* Sn2SSe3 (space group No. 6): PBE+D3(BJ) volume 24.8 Å³/atom
* InAl5N6 (space group Cm): r²SCAN volume 11.2 Å³/atom
* TiNbAlC (space group No. 187): PBE volume 14.2 Å³/atom
* rock-salt SrS: PBE volume 27.8 Å³/atom [observed: volume 27.27 Å³/atom (diffraction)]
* InGaSe2 (space group No. 160): r2SCAN+D3(BJ) volume 26.9 Å³/atom
* SnCuO2 (space group No. 99): rVV10 volume 16.2 Å³/atom
* W2MoS3Se3 (space group No. 8): PBE+D3(BJ) volume 18.5 Å³/atom
* α-quartz GeO2: MACE-MPA-0+D3(BJ) (machine-learned potential) volume 13.8 Å³/atom [observed: volume 13.53 Å³/atom (diffraction)]
* Li3Sc2AlAs3I3 (space group No. 157): PET-OMat-S (machine-learned potential) volume 25.0 Å³/atom
* PdAl2 (space group No. 225): PBE volume 17.5 Å³/atom
* TiO2(B) (space group C2/m): Buckingham (force field) volume 11.9 Å³/atom [observed: TiO2 (P42/mnm): volume 10.38 Å³/atom (diffraction)]
* HfSiO4 (space group No. 186): MACE-MPA-0 (machine-learned potential) volume 23.4 Å³/atom [observed: HfSiO4 (I41/amd): volume 10.73 Å³/atom (diffraction)]
* NaLiO8Cl2 (space group No. 38): PET-OMat-S (machine-learned potential) volume 13.7 Å³/atom
* Si2GeC (space group P-4m2): PBE volume 15.3 Å³/atom
* Pb2CaWO6 (space group No. 87): r2SCAN+rVV10 volume 13.9 Å³/atom
* Li4AgCl5 (space group No. 139): PBEsol volume 17.8 Å³/atom
* SnSiO4 (space group No. 14): rigid-ion Morse (force field) volume 10.1 Å³/atom
* 2H-ScCuO2 (space group No. 194): r²SCAN volume 12.7 Å³/atom [observed: volume 12.79 Å³/atom (250 K, diffraction)]
* Ge2Sb2SeTe4 (space group No. 8): r²SCAN volume 31.2 Å³/atom
* AlIn5P3As3 (space group No. 6): PBEsol volume 25.8 Å³/atom
* cinnabar (HgS): PBEsol volume 23.0 Å³/atom [observed: volume 23.55 Å³/atom (diffraction)]
* PtPdNi2Si4 (space group Pm): PBEsol volume 13.3 Å³/atom
* HfSSe (space group No. 10): PBE+D3(BJ) volume 22.9 Å³/atom
* TaMoN2 (space group No. 164): PET-MAD-S 1.6 (machine-learned potential) volume 10.4 Å³/atom